Computed values

At the SevenNet-l3i5 (machine-learned potential) level, Ge2SeTe (Cm) (+2% biaxial strain in the (010) plane, other dimensions held) shows an E_strain of 4.120 meV/atom and an average in-plane stress (tensile positive) of 1.188 GPa. At the PBEsol level, Cd4HfSnO8 (P2/m) (remark: doubtful) shows a harmonic mean of the directional hole effective masses of 1.687 m0. At the PET-OMAD-S (machine-learned potential) level, ScGaN2 (P3m1) (-1% biaxial strain in the (11-20) plane) shows an E_strain of 1.852 meV/atom and an average in-plane stress (tensile positive) of -2.282 GPa. At the LAK level, Al2PN (P-4m2) (remark: doubtful: the gap is so narrow that the bands may be crossed or inverted) shows a calculated smallest valence-to-conduction band gap at the same k-point of 0.305 eV. At the PBEsol level, LuBiAl2O6 (P4/mmm) shows a unit cell dimension a of 3.705 angstrom, a lattice parameter c of 7.421 angstrom, a ρ of 8.705 g/cc and a nearest-neighbor distance averaged over all atoms of 1.996 angstrom. According to PBE, NiCuSi2 (Pmn2_1) has an average DOS within approximately ±0.2 eV of the Fermi level of 0.399 states/eV per atom. According to PBEsol+D3, KLaSn2O6 (I-42m) (-1.5% biaxial strain in the (001) plane) has an effective mass of electrons of 0.30 m0. According to PET-OMat-S+D3(BJ) (machine-learned potential), Hf3ZrO8 (P-4m2) (+0.5% uniaxial strain along [100]) has a V/N of 11 Å^3/atom. According to r2SCAN, BaCaF4 (P4/mmm) has an effective mass of electrons of 0.66 m0. According to HSE06, γ-Si3N4 (Fd-3m) has a calculated smallest valence-to-conduction band gap at the same k-point of 4.778 eV. Measurements on it find a band gap of 5.05 eV (γ, spinel, direct). According to r2SCAN, K3Cu3As2 (R-3m) (+3% biaxial strain in the (0001) plane, other dimensions held) has a nearest-neighbor distance averaged over all atoms of 2.788 angstrom, a shortest center-to-vertex distance in the K coordination polyhedron of 3.411 angstrom and a longest K bond length in the first coordination shell of 3.870 angstrom. At the PET-MAD-S 1.6 (machine-learned potential) level, Y3GaP4 (Pm-3m) (remark: without LO-TO splitting) shows a highest optical phonon frequency at Γ of 290 cm-1. At the TPSS level, GaAlN2 (Pmn2_1) (at 4 GPa) shows a calculated band-gap energy of 2.9 eV. According to PBE, PbSiC2 (P3m1) (remark: doubtful: the gap is so narrow that the bands may be inverted) has an effective mass of electrons of 0.08 m0. At the r2SCAN level, HfTi2Mo3N6 (P3m1) shows an average DOS within approximately ±0.4 eV of the Fermi level of 0.386 states/eV per atom. At the PBEsol level, Na2MoO4 (Fd-3m) (+2% biaxial strain in the (001) plane, other dimensions held) (remark: without LO-TO splitting) shows a highest optical phonon frequency at Γ of 885 cm-1. Measurements on unstrained Na2MoO4 (cubic spinel, Fd-3m) find a highest zone-centre phonon of 888 cm⁻¹ (powder, 300 K, Raman spectroscopy). At the SevenNet-l3i5 (machine-learned potential) level, CoNi3GeSi3 (Pm) (remark: without LO-TO splitting) shows a highest optical phonon frequency at Γ of 374 cm-1. At the mBJ level, tetragonal SrWO4 (+2.4% uniaxial strain along [001]) shows a calculated band-gap energy of 5.4 eV. At the GFN1-xTB (tight binding) level, WMo3S6Se2 (Pm) (remark: doubtful: it relaxed to a cell whose proportions differ from the given one's by over 8%) shows a V/N of 18 Å^3/atom. According to rigid-ion Morse (force field), Zr3GeO8 (Cmmm) has a V/N of 12 Å^3/atom. In experiments on Zr3GeO8 (I-42m), the volume is 10.91 Å³/atom (diffraction). At the PBE level, Ga2Al2Sb3As (Amm2) shows a formation energy per atom of -0.2 eV atom⁻¹. At the SevenNet-l3i5 (machine-learned potential) level, Fe2IrGa (Fm-3m) (remark: without LO-TO splitting) shows a highest optical phonon frequency at Γ of 185 cm-1. At the PW91 level, WSiC2 (R3m) shows a formation energy per atom of 0.3 eV atom⁻¹. According to PBEsol, 51R-SiC has a unit cell dimension a of 3.081 angstrom, a lattice parameter c of 128.5 angstrom, a ρ of 3.216 g/cc, a nearest-neighbor distance averaged over all atoms of 1.886 angstrom and a closest interatomic contact involving silicon of 1.885 angstrom. Experimentally, it has a = 3.079, c = 128.43 Å (51R) and a density of 3.218 g/cm³ (51R, 300 K). At the PBE level, spinel ZnIn2O4 (+1% uniaxial strain along [111]) (remark: doubtful) shows a harmonic mean of the directional hole effective masses of 1.625 m0. According to MACE-MPA-0 (machine-learned potential), Ti2SiGeN4O2 (P1) (-1% biaxial strain in the (001) plane) has an E_strain of 1.100 meV/atom and an average in-plane stress (tensile positive) of -1.143 GPa. At the rev-vdW-DF2 level, InB2P3 (Cmcm) shows a formation energy per atom of 0.3 eV atom⁻¹. According to PBE, MgZnO2 (R-3m) has a harmonic mean of the directional hole effective masses of 1.103 m0. According to HSE06@PBE, WMoSe2Te2 (P3m1) (-1% biaxial strain in the (0001) plane) has a calculated smallest valence-to-conduction band gap at the same k-point of 1.809 eV. According to PBE+D3(BJ), HgGaSeTe (P-6m2) has an average DOS within approximately ±0.2 eV of the Fermi level of 0.289 states/eV per atom. According to PET-OMat-S (machine-learned potential), HfZrAu2Al2 (P-62m) has an elastic stiffness coefficient c44 of 86.34 GPa, a Hill-averaged Poisson ratio of 0.307, a longitudinal wave velocity of the polycrystalline aggregate of 4.404 km s⁻¹, a transverse sound velocity vt of the polycrystalline aggregate of 2.325 km s⁻¹ and an elastic-constant Debye temperature TD of 292.0 K. At the PW91 level, CaZn2Cu3 (Cmmm) (-3% uniaxial strain along [100]) shows a V/N of 16 Å^3/atom.